DFT results

We ran PET-OMAD-S+D3(BJ) (machine-learned potential) on Ba2LaNbO6 [C2/m] (+2% biaxial strain in the (001) plane) and found that its mean atomic volume is 16.0 Å³/atom. Experiment gives unstrained Ba2LaNbO6 (C2/m) a volume of 16.10 Å³/atom (diffraction).

We ran GGA-PBEsol on MgLa2S4 [Fd-3m] and found that its mean atomic volume is 27.4 Å³/atom.

When orthorhombic MoB is calculated with vdW-DF-C09, the mean atomic volume is 10.3 Å³/atom. In experiments on MoB (I41/amd), the volume is 10.23 Å³/atom (diffraction).

When RuTiSi4 [R-3m] is calculated with GGA-PBE, the mean atomic volume is 15.7 Å³/atom.

When Ru2RhPt [P3m1] (-3.6% uniaxial strain along [1-100]) is calculated with SevenNet-0 (machine-learned potential), the mean atomic volume is 14.5 Å³/atom.

We ran PET-OMAD-S (machine-learned potential) on Sc3Al2InN6 [P-1] (P-1 order with 36% unlike pairs) and found that its mean atomic volume is 10.5 Å³/atom.

We ran vdW-DF-cx on AgNiAsCl [R3m] (+0.75% biaxial strain in the (0001) plane) and found that its mean atomic volume is 17.9 Å³/atom.

When AlB2N3 [R32] is calculated with r2SCAN+D3(BJ), the mean atomic volume is 10.6 Å³/atom.

When SnSi2Ge3 [I-4m2] (+2% biaxial strain in the (001) plane) is calculated with GGA-PBE, the mean atomic volume is 25.0 Å³/atom.

When white tin (Sn) (-1.6% uniaxial strain along [110]) is calculated with GFN1-xTB (tight binding), the mean atomic volume is 22.1 Å³/atom. In experiments on unstrained Sn (I41/amd), the volume is 27.06 Å³/atom (298 K, diffraction).

We ran GGA-PBE on monoclinic CuF2 [P21/c] (remark: not the ground state) and found that its mean atomic volume is 12.0 Å³/atom. As measured, it has a volume of 11.57 Å³/atom (diffraction).

When PbSiAs2 [R3m] is calculated with PBE+D3(BJ), the mean atomic volume is 28.3 Å³/atom.

We ran GGA-PBEsol on Pb2Bi [P63/mmc] and found that its mean atomic volume is 30.5 Å³/atom.

We ran PET-OMAD-S+D3(BJ) (machine-learned potential) on InAlAsSb [Ima2] (Ima2 order) and found that its mean atomic volume is 27.5 Å³/atom.

When ordered Cd0.5Hg0.5ZrS3 [R32] (-0.8% biaxial strain in the (0001) plane) is calculated with GGA-PBEsol, the mean atomic volume is 21.9 Å³/atom.

We ran r²SCAN on CaPbTi2O5S [Amm2] and found that its mean atomic volume is 14.8 Å³/atom.